DFT results

Compound, Symmetry, Case, expt., Functional, Calculated band gap [eV]
FeOCl-type BrNZr, -, -, -, HSE06@PBE, 3.1
AuCuPdSn2, "P3m1, No. 156", "(11-20) surface, 6.7 Å thick", -, DFT-PBEsol, 0.0
PtSeTe, "P3m1, No. 156", "(11-20) surface, 7.8 Å thick", -, DFT (LDA), 0.0
AlIn2N3, "Imm2, No. 44", "(010) surface, 10.2 Å thick", -, HSE06@PBE, 1.6
ordered Zr0.5Ti0.5Si, "Pmn21, No. 31", "(100) surface, 5.6 Å thick", -, DFT-PBEsol, 0.0
BrOV, -, nanosheet, -, DFT-PBE, 0.0
ordered Sb2Se0.5S2.5, -, nanosheet, -, PBE0@PBE, 1.7
ordered Ga0.5Al1.5O3, "R-3, No. 148", "(11-20) surface, 9.7 Å thick", "Ga0.5Al1.5O3 (alloy, R-3c): band gap 7.88 eV (film, XPS energy-loss onset)", PBE+D3(BJ), 3.1
ordered Sn0.5Ge0.5O2, "I41md, No. 109", "(110) surface, 4.7 Å thick", -, DFT-HSE06, 3.5
SSeZr, "P3m1, No. 156", "nanosheet, 1 layer thick", "SSeZr (P-3m1): band gap 1.46 eV (single crystal, n-type, approximate)", PBE+D3(BJ), 0.6
Rh3Si2, P-3m1, "(0001) surface, 20.2 Å film", -, DFT-PBE, 0.0
Ag3Au, -, "(111) slab, around 9 Å in thickness", -, DFT-PBEsol, 0.0
GePtZr, "F-43m, No. 216", -, -, WC, 1.2
ordered CdS0.5Se0.5, "P4/mmm, No. 123", -, -, PBE+D3, 0.0
ordered Al0.125In0.125Ga0.75Sb, "F-43m, No. 216", -, -, DFT-r2SCAN, 0.4
Al2As2InP, "I-4m2, No. 119", "(100) surface, 8.1 Å thick", -, DFT-PBEsol, 0.9